Compound; Space group; System; observed; Theory; Remark; Magnetic moment [μB per atom]
CoCd3O4; Pmmm; -; -; GGA-PBEsol; -; 0.00
RbNiSbF6; P3; -; -; LDA; -; 0.22
CoNi2; I4/mmm; +1% biaxial strain in the (001) plane, other dimensions held; -; optB88-vdW; -; 0.97
Nb3Fe2Pd; P4/mmm; -; -; GAM; -; 0.59
MgTi2Pt2; Immm; -; -; GGA-PBEsol; -; 0.16
Sc2CoIn; P4/mmm; -; -; r²SCAN; -; 0.24
RuCoAl; Cmcm; -0.8% equibiaxial strain in (001); -; r2SCAN+rVV10; -; 0.88
NiSiO3; R-3; -0.75% uniaxial strain along [0001]; -; HSE06; -; 0.40
inverse Heusler Fe2NiGa; -; -; saturation moment per atom = 1.222 μB (inverse Heusler, Hg2CuTi type, SQUID magnetometry); r2SCAN+rVV10; -; 1.32
TaCo2Al; Fm-3m; -0.75% uniaxial strain along [110]; unstrained TaCo2Al (L2_1, Fm-3m): saturation moment per atom = 0.375 μB; TPSS; -; 0.50
Ga2FeAsS3; Cm; -; -; AM05; not the ground state; 0.63
BaCoAsO6; P312; lattice parameters set to BaRhAsO6 values; -; HSE06; -; 0.22
MgFePt2; P4/mmm; +1% biaxial strain in the (001) plane, other dimensions held; -; LDA; -; 0.86
CoPt3; C2/m; +2.4% equibiaxial strain in (001); unstrained Co0.25Pt0.75 (Pm-3m): saturation moment per atom = 0.61 μB; HSE12s; -; 0.89
MnPd2Pb; Fm-3m; -; -; HSE06; -; 1.16
MnSbO2I; P2_1/m; -; -; AM05+U; not the ground state; 1.00